DFT (r2SCAN) gives CaY2S4 (Imma) a volume of 25.3 Å³ per atom.

r2SCAN+U gives monoclinic CsFeCr₂O₈ (C2/m) a volume of 17.0 Å³ per atom.

DFT (r2SCAN) gives cubic MgRu₄Sn₃ (Im3̄m) a volume of 15.9 Å³ per atom.

DFT (PBE) gives orthorhombic CsPrHgSe₃ (Cmcm) a volume of 34.7 Å³ per atom. Experimentally, it has a volume of 31.99 Å³/atom (153 K, diffraction).

r2SCAN+U gives triclinic LiMnMo₂O₈ (P1̄) a volume of 13.1 Å³ per atom.

r2SCAN+rVV10 predicts that BaHgS2 (Pmc21) has a volume of 27.8 Å³ per atom. When BaHgS2 (Pmc21) is measured, the volume is 27.86 Å³/atom (296 K, diffraction).

DFT (r2SCAN) gives orthorhombic K₂IrH₇ (Imm2) a volume of 14.5 Å³ per atom.

r2SCAN+U predicts that monoclinic Li₅Mn₄O₁₀ (C2) has a volume of 8.9 Å³ per atom.

DFT (PBE) gives Ni5Co4Se8 (F-43m) a volume of 16.9 Å³ per atom.

DFT (PBE) gives tetragonal Cs₄HfSe₄ (P4₂/nmc) (non-spin-polarized) a volume of 44.6 Å³ per atom.

DFT (r2SCAN) gives hexagonal NbFeSb (P6₃mc) a volume of 17.3 Å³ per atom.

DFT (PBE) predicts that hexagonal NdAuGe (P6₃mc) has a volume of 22.9 Å³ per atom.

DFT (r2SCAN) predicts that ThCoIrSi2 (P4/nmm) has a volume of 16.6 Å³ per atom.

DFT (PBEsol) gives YScCuZn (P4/nmm) a volume of 19.1 Å³ per atom.

DFT (PBE) gives MnGa2 (P4/mmm) a volume of 15.2 Å³ per atom.

hybrid DFT (HSE06) gives hexagonal CaZrSe₂ (P6₃/mmc) a volume of 22.2 Å³ per atom.

DFT (r2SCAN) predicts that orthorhombic YMnFeO₄ (Imma) has a volume of 12.5 Å³ per atom.

DFT (PBE) gives monoclinic BaB₂OF₆ (C2/c) a volume of 13.7 Å³ per atom.

r2SCAN+rVV10 gives monoclinic Rb₂WO₄ (C2/m) a volume of 19.8 Å³ per atom. Experiment gives it a volume of 20.38 Å³/atom (diffraction).

HSEsol gives orthorhombic PbHgIn₂Se₄ (I222) a volume of 25.2 Å³ per atom.

DFT (r2SCAN) predicts that MoAl3 (Immm) (no spin) has a volume of 14.9 Å³ per atom. In experiments on MoAl3 (Cm), the volume is 15.11 Å³/atom (diffraction).

DFT (r2SCAN) gives monoclinic Cs₂SnBiAs (C2/m) a volume of 45.3 Å³ per atom.

DFT (PBEsol) gives tetragonal LaNbO₄ a volume of 13.8 Å³ per atom. Experiment gives LaNbO4 (C2/c) a volume of 13.95 Å³/atom (diffraction).

DFT (r2SCAN) predicts that LiLaSi2O6 (C2/c) has a volume of 11.8 Å³ per atom.

DFT (r2SCAN) gives orthorhombic KMn₄AsSe₃ (Cmcm) a volume of 27.4 Å³ per atom.

DFT (r2SCAN) predicts that K2NaCuH6 (I4/mmm) has a volume of 14.2 Å³ per atom.

DFT (PBE) gives tetragonal SrMo₂P₂ (I4/mmm) a volume of 19.8 Å³ per atom.

DFT (PBE) gives orthorhombic Eu₂Si (Pnma) a volume of 28.9 Å³ per atom. Measurements on it find a volume of 30.87 Å³/atom (diffraction).

DFT (r2SCAN) predicts that hexagonal K₂HfO₃ (P6₃/mcm) has a volume of 15.1 Å³ per atom.

DFT (r2SCAN) predicts that Cr2VF6 (P21/c) has a volume of 12.6 Å³ per atom.

r2SCAN+U gives monoclinic NiFeF₆ (P2₁/c) a volume of 11.5 Å³ per atom.

DFT (r2SCAN) gives tetragonal Ba₃Nb₄O₁₂ (I4/mmm) a volume of 14.0 Å³ per atom.